First-principles data

compound  symmetry  case  method  remark  result  experiment
MnFe2Ni3  P2/m  -  PET-OMat-S (machine-learned potential)  -  shear modulus (Hill average) 66.97 GPa; Young's modulus (Hill average) 169.2 GPa; Poisson's ratio (Hill average) 0.263; longitudinal speed of sound in a polycrystal 5.008 km/s; transverse speed of sound in a polycrystal 2.838 km/s; elastic Debye temperature 417.4 K  -
zinc gallate spinel  -  -  r2SCAN+D3(BJ)  -  volume 10 Å³/atom  -
Mg3CdSe4  R-3m  -  r2SCAN meta-GGA  -  computed smallest direct gap 2.018 eV  -
MoSiB4  P6/mmm  -  HSE06 hybrid DFT  -  density of states within about 0.2 eV of the Fermi level 0.387 states/eV per atom  -
Mn2CoSn  F-43m  +2% biaxial strain in the (111) plane  WC  doubtful: the run may have ended in a false, metastable or unconverged electronic or spin state  magnetic moment 2.0 μB/atom  unstrained Mn2CoSn (F-43m): saturation moment per atom = 0.745 μB (polycrystal, 5 K, SQUID)
Zn2CdMgTe4  R3m  -  r2SCAN+D3(BJ)  -  computed smallest direct gap 1.466 eV  -
LaLiSTe  P3m1  -  DFT (PBEsol)  -  bulk modulus 37 GPa  -
CsK3Cu3Ag  Pmm2  -  PET-OMAD-S (machine-learned potential)  -  bulk modulus 13 GPa  -
CdHgZn5O7  R3m  -  r2SCAN meta-GGA  without LO-TO splitting  highest zone-center phonon 592 cm-1  -
GeSi5N8  F-43m  +1.6% uniaxial strain along [111]  RS-DDH  -  computed band gap 5.0 eV  -
Zn2RuY3  P4/mmm  -  DFT (PBEsol)  -  bulk modulus 80 GPa  -
Cd2PdRb2Cl8  C2/m  -  PET-OMat-S (machine-learned potential)  -  volume 29 Å³/atom  -
Zn3CdBe2Se6  P3m1  -  PET-OMat-S (machine-learned potential)  -  lowest optical phonon at the zone centre (negative if imaginary) 32.13 cm⁻¹  -
HgSnBaO2Cl2  Cm  -  DFT (PBEsol)  -  shear modulus (Hill average) 14.81 GPa; Young's modulus (Hill average) 38.65 GPa; Poisson's ratio (Hill average) 0.304; longitudinal speed of sound in a polycrystal 2.977 km/s; transverse speed of sound in a polycrystal 1.578 km/s  -
Al2HgSeTe3  P1  -  DFT (PBEsol)  -  formation energy -0.4 eV/atom  -
InLa3Cd2  P4/mmm  -  DFT (PBEsol)  -  shear modulus (Hill average) 15.48 GPa; Young's modulus (Hill average) 42.06 GPa; elastic constant C11 53.84 GPa; elastic constant C12 44.58 GPa; elastic constant C13 47.67 GPa; elastic constant C33 60.85 GPa  -
In4P3Bi  P-43m  -  GFN1-xTB (tight binding)  -  lowest optical phonon at the zone centre (negative if imaginary) 35.85 cm⁻¹  -
ScIn4N5  I-4m2  -  SCAN  -  hole mass (harmonic mean over directions) 0.596 m_e  -
SnZnCo2  Fm-3m  +2.4% biaxial strain in the (110) plane  optB88-vdW  -  density of states within about 0.2 eV of the Fermi level 0.676 states/eV per atom; mean Fermi velocity 3.073 10⁵ m/s; spin polarisation near the Fermi level 32.06 %; largest spin moment on one atom 0.250 μB  -
Sn2CaSb  P4/mmm  -  PET-OMat-S (machine-learned potential)  -  elastic constant C44 10.05 GPa; Poisson's ratio (Hill average) 0.385; longitudinal speed of sound in a polycrystal 3.107 km/s; transverse speed of sound in a polycrystal 1.345 km/s; elastic Debye temperature 149.5 K  -
stannite ZnCu2SiTe4  I-42m  at 3 GPa  r2SCAN meta-GGA  -  lowest optical phonon at the zone centre (negative if imaginary) 52.90 cm⁻¹  -
Sr2CaPd3Si6  C2/m  -  DFT (PBEsol)  -  formation energy -0.6 eV/atom  -
Sn2CdPb3Te6  Amm2  -  r2SCAN meta-GGA  -  lattice constant a 6.427 Å; lattice constant b 6.434 Å; lattice constant c 19.18 Å; density 7.272 g/cm³; mean distance to the nearest neighbour 3.110 Å  -
BiSb3S4F4  Pm  -  r2SCAN+D3(BJ)  -  electron effective mass 0.48 m_e  -